| crystal | space group | system | method | remark | highest phonon wavenumber at q = 0 (without LO–TO splitting) [1/cm] | measured |
|---|---|---|---|---|---|---|
| ordered Mg0.25Zn0.75S0.5Te0.5 | C2, monoclinic | under uniaxial strain of -0.8% in the [100] direction | PBEsol | without LO-TO splitting | 350 | - |
| Ag2GaBO4 | I-4, tetragonal | - | HSE06 | without LO-TO splitting | 888 | - |
| MoIr | P4/mmm, tetragonal | - | PBEsol | without LO-TO splitting | 169 | - |
| Ca2OPo | P4/nmm, tetragonal | - | GAM | without LO-TO splitting | 397 | - |
| Cu2Au2Ag | C2/c, monoclinic | - | r2SCAN | without LO-TO splitting | 203 | - |
| MgAg2SnTe4 | I-4, tetragonal | +2.4% strain along the [100] axis, no transverse cell relaxation | MACE-MPA-0 (machine-learned potential) | without LO-TO splitting | 209 | - |
| MoP | P-6m2, hexagonal | +3% [0001]/[11-20] shear strain | PBEsol | without LO-TO splitting | 438 | unstrained MoP (P-6m2): highest zone-centre phonon = 409 cm⁻¹ (single crystal, Raman at room temperature) |
| W5Mo4 | C2/m | - | EAM (force field) | without LO-TO splitting | 262 | - |
| RbLi2YCl6 | R-3, rhombohedral | P = 4 GPa | SG4 | without LO-TO splitting | 366 | - |
| ScInO3 | P63/mmc, hexagonal | - | MACE-MPA-0 (machine-learned potential) | without LO-TO splitting | 613 | - |
| Cd3Zn2S4Se | R3m | -1.5% uniaxial strain along [11-20] | MACE-MPA-0 (machine-learned potential) | without LO-TO splitting | 308 | - |
| VFe4AlPb2 | R-3m, rhombohedral | - | PET-OMat-S (machine-learned potential) | without LO-TO splitting | 260 | - |
| AlPt5P | P4/mmm | - | HSE06 | without LO-TO splitting | 359 | - |
| CuNbVO6 | P1, triclinic | - | PBEsol | without LO-TO splitting | 922 | - |
| 2H-SiC | - | -0.75% equibiaxial strain in (11-20) | r2SCAN | without LO-TO splitting | 864 | unstrained SiC (3-layer polytype, F-43m): highest zone-centre phonon = 795 cm⁻¹ (Raman) |
| NbV2C2 | R-3m, rhombohedral | - | r2SCAN | without LO-TO splitting | 621 | - |
| ordered Rb1.5K0.5S | P-4m2, tetragonal | - | PBEsol | without LO-TO splitting | 181 | - |
| Cs2H2FCl3 | Fmm2 | +1.2% uniaxial strain along [100] | PBEsol | without LO-TO splitting | 2607 | - |
| SrRhZn | P-6m2, hexagonal | - | vdW-DF | without LO-TO splitting | 195 | - |
| Ga5As4Sb | R3m | on the lattice of In5As4Sb | SevenNet-0 (machine-learned potential) | without LO-TO splitting | 181 | - |
| FeTaF6 | Fm-3m, cubic | +2% strain along the [001] axis, no transverse cell relaxation | r2SCAN | doubtful: the run may have ended in a false, metastable or unconverged electronic or spin state; without LO-TO splitting | 576 | - |
| NiPdIn4 | P4/mmm, tetragonal | - | HSE06 | without LO-TO splitting | 181 | - |
| ZrAu | P4/nmm, tetragonal | - | PET-OMAD-S (machine-learned potential) | without LO-TO splitting | 206 | - |
| La4Au3Li | P4/mmm, tetragonal | - | PET-OMat-S (machine-learned potential) | without LO-TO splitting | 264 | - |